Computed values

At the DFT-PBE level, WMoTe4 (P-6m2) (remark: doubtful: it includes the strain energy of another functional's geometry) shows a ΔE_f of -0.09 eV per atom. At the SevenNet-0 (machine-learned potential) level, As3N5 (Imm2) ((100) in-plane biaxial strain of -1.2%) shows a volume of 11.7 Å³ per atom. According to EAM (force field), Fe2Co3Pt3 (Fmmm) has a volume of 12.4 Å³ per atom. At the DFT-PBE level, a sheet of Sn2Ge2P2IBr (-0.75% biaxial strain in its plane) shows a calculated minimum direct band gap of 1.057 eV. At the PBE+D3(BJ) level, InGaPSb (Pmm2) (-1% biaxial strain in the (001) plane) shows a volume of 26.8 Å³ per atom. According to DFT-PBE, GeHf3C3Sn (P3m1) has a volume of 18.2 Å³ per atom. At the DFT (LDA) level, Cd6SeSTe4 (P3) (+2.4% strain along [1-100], no Poisson relaxation) (remark: doubtful: the gap is so narrow that the bands may be inverted) shows an electron effective mass of 0.05 m₀. At the PBE+U level, CaV2P2O10 (Fdd2) shows a unit-cell parameter a of 11.76 Å, a unit-cell edge length b of 16.06 Å and a unit-cell edge length c of 7.312 Å. In the lab, it shows a = 11.795, b = 15.784, c = 7.19 Å (293 K, diffraction, on the paper's own axes). According to PBE+SOC, Ge2SbScTe5 (P3m1) (remark: doubtful: it includes the strain energy of another functional's geometry) has a ΔE_f of -0.40 eV per atom. At the DFT-r2SCAN level, TiTaNbRu3 (Pmm2) shows a volume of 15.3 Å³ per atom. At the DFT-PBE level, Pb2GeSn (P3m1) shows a density of 6.844 g/cm3, an avg. NN distance r_NN of 2.792 Å, a unit-cell parameter a of 4.673 Å, a unit-cell edge length c of 7.773 Å and a mean bond length between the Pb site and its 4 nearest neighbours of 2.926 Å. According to PBE+U, Li3Cr4O8 (R-3m) has a ΔE_f of -2.32 eV per atom. According to DFT-PBE, In2Al3As5 (C2) ((001) in-plane biaxial strain of +2%) has a calculated energy gap of 0.55 eV. According to HSE06@PBE, SrHfSi3O9 (P-6c2) has a calculated minimum direct band gap of 6.779 eV. According to PBE+D3, perovskite KZnF3 (+2% uniaxial strain parallel to [001]) has an energy difference ΔE with respect to the unstrained lattice of 1.390 meV atom⁻¹ and a uniaxial stress (tension positive) of 1.588 GPa. At the PET-OMat-S (machine-learned potential) level, Hf3Nb3SnSb (R3) shows a ΔE_f of -0.22 eV per atom.